Q: What does r²SCAN give for orthorhombic HfSrO3(010) surface [Pnma]?
A: The surface energy per unit area is 1.32 J m-2.

Task: estimate the r2SCAN+rVV10 result for CuHfGeAs [P4/nmm].
Answer: elongation of the Wulff polyhedron 1.02, flatness of the equilibrium crystal habit 1, relative area of the most exposed facet family in the Wulff construction 37 %, average surface energy γ_avg of the Wulff particle 1.515 J m-2, 5 nm particle formation energy -0.391 eV/atom and sphericity of the equilibrium crystal shape 0.95

Task: estimate the the study of a defect (r2SCAN+rVV10, against HSE06's band edges) result for Tl_Mg in Zn4MgTe5 [P3m1].
Answer: ΔEf of the defect at midgap under optimal growth conditions for its formation 1.00 eV

Q: What does r2SCAN+rVV10 give for GaInTe [R-3m]?
A: The interlayer slip barrier per unit area is 2.35 meV Å⁻².

Q: What does r2SCAN+rVV10 give for Tl2Li2GeTe4 [Ibam]?
A: The shear modulus G is 9 GPa and the E-modulus is 22 GPa.

Q: What does r²SCAN give for PdNdAs(0001) surface [P63/mmc]?
A: The electron work function is 2.29 eV.

Task: estimate the r²SCAN result for tetragonal Heusler MnRh2Sb.
Answer: total magnetic moment per atom 1.12 μB per atom

Q: What does r²SCAN give for ScSmO3(111) surface [Ibca]?
A: The surface energy per unit area is 0.92 J m-2.

Q: What does the study of a defect (r2SCAN, against HSE06's band edges) give for Ga_i in bismutocolumbite (NbBiO4)?
A: The ΔEf of the defect at midgap under optimal growth conditions for its formation is 0.10 eV and the formation energy of the interstitial with the Fermi level at midgap, referenced to the pure element is -1.47 eV.

Task: estimate the r²SCAN result for koutekite (Cu5As2).
Answer: total magnetic moment per atom 0.00 μB per atom

Q: What does r²SCAN give for Ba3NaO [Amm2]?
A: The heat of formation is -1.09 eV/atom.

Q: What does r²SCAN give for AgCu3 [P4/nmm] (spin-restricted)?
A: The density is 9.58 g cm⁻³, the cohesive energy per atom is 3.58 eV/atom and the electronic density of states at the Fermi level N(EF) is 0.291 per eV per atom.

Q: What does r²SCAN give for Ir7Fe [P4/mmm]?
A: The density is 20.77 g cm⁻³, the energy above the convex hull of competing phases is 18 meV per atom, the cohesive energy per atom is 6.87 eV/atom and the electronic density of states at the Fermi level N(EF) is 0.74 per eV per atom.

Q: What does r2SCAN+rVV10 give for SnScNaO4 [Pmc21]?
A: The V/N is 11.8 Å³ per atom.

Q: What does r2SCAN+rVV10 give for Va_Si (q = 0) in InSiTe3 [P-31m]?
A: The ΔM_tot per vacancy is 0.00 μB.

Q: What does r²SCAN give for Ir3Ni7 [C2/m]?
A: The site magnetic moment (max.) is 0.92 μB, the saturation magnetisation μ_0M_s is 0.79 T, the absolute value of the spin polarization at EF is 56 % and the energy of the lowest non-ferromagnetic order relative to the ferromagnetic state is 33 meV per magnetic atom.

Q: What does r2SCAN+U give for NbCr15Ca16O48 [P-1]?
A: The calculated bandgap is 0.37 eV.

Task: estimate the r2SCAN+D4 result for monoclinic As2Se3 [P21/c].
Answer: total magnetic moment per atom 0.00 μB per atom

Task: estimate the r²SCAN result for ReTaC [P4/nmm].
Answer: density 16.98 g cm⁻³, energy above the convex hull of competing phases 2 meV per atom, cohesive energy per atom 8.13 eV/atom and electronic density of states at the Fermi level N(EF) 0.32 per eV per atom

Task: estimate the r2SCANh result for BiBaAs2 [C2/m].
Answer: total magnetic moment per atom 0.00 μB per atom

Q: What does r²SCAN give for GaMn3N [Pm-3m]?
A: The noncollinear (NCL) energy gain ΔE vs. the lowest collinear (CL) state is 44.2 meV per magnetic atom, the noncollinear stabilization energy with the crystal structure held fixed is 56.1 meV per magnetic atom, the energy lowering from the most stable planar or collinear to a non-coplanar spin structure is 0.0 meV per magnetic atom, the energy gain of the lowest magnetic state found (collinear or noncollinear) over the trial's own order is 72.9 meV per magnetic atom, the ∠(Si, Sj) for the closest spins that are neither parallel nor antiparallel is 120 ° and the net magnetic moment per magnetic atom with unconstrained spin directions is 0.00 μB.

Q: What does HSE give for WBaO4 [P21/c]?
A: The calculated bandgap is 5.31 eV.

Q: What does r2SCAN+rVV10 give for Pb3Si(211) surface [P-4m2] (remark: perhaps lowered by a distortion)?
A: The surface energy per unit area is 0.38 J m-2.

Task: estimate the GGA-PBEsol result for Sr2Mg12Pt7 [P-6] (compare: mixture).
Answer: volume V from the PBE functional revised for solids (PBEsol) 19.79 Å³ per atom and energy of formation ΔEf (GGA-PBEsol) -0.666 eV/atom

Q: What does r2SCAN+U give for Va_O (q = 0) in NiZnAs2O7 [P21/c] (μ_O at the O-rich limit)?
A: The E_f is 2.34 eV.

Q: What does DD-RSH-CAM, as a correction to r2SCAN+rVV10 give for Al2MgGeN4(010) surface [Pmn21] (remark: about 0.4 eV less on a face of like energy)?
A: The DD-RSH-CAM ionization potential is 6.80 eV and the E_vac − E_CBM (DD-RSH-CAM) is 1.13 eV.

Task: estimate the DD-RSH-CAM with spin-orbit coupling result for tetragonal MoSrO4.
Answer: calculated bandgap 6.94 eV

Q: What does r²SCAN give for hollandite-type V4RbO8?
A: The density is 4.73 g cm⁻³, the energy above the convex hull of competing phases is 20 meV per atom, the cohesive energy per atom is 5.85 eV/atom and the electronic density of states at the Fermi level N(EF) is 0.46 per eV per atom.

Task: estimate the r²SCAN result for Sn2Sr5P6 [Pbam].
Answer: V/N 27.1 Å³ per atom

Q: What does r2SCAN+rVV10 give for YB6 [Pm-3m]?
A: The incompressibility is 181 GPa.
In the lab, it shows a bulk modulus of 165.9 GPa (cubic CaB6-type, 300 K, synchrotron X-ray diffraction in diamond anvil cell).

Task: estimate the r2SCAN+rVV10 result for Mn2Ga2S5 [P-3m1].
Answer: density 3.83 g cm⁻³, energy above the convex hull of competing phases 14 meV per atom and cohesive energy per atom 4.08 eV/atom
Experiment gives it a density of 3.73 g/cm³ (trigonal).

Q: What does r²SCAN give for monoclinic Ga2Se3?
A: The incompressibility is 34 GPa.
Measurements on Ga2Se3 (Cc) find a bulk modulus of 51 GPa (powder, high-pressure X-ray diffraction).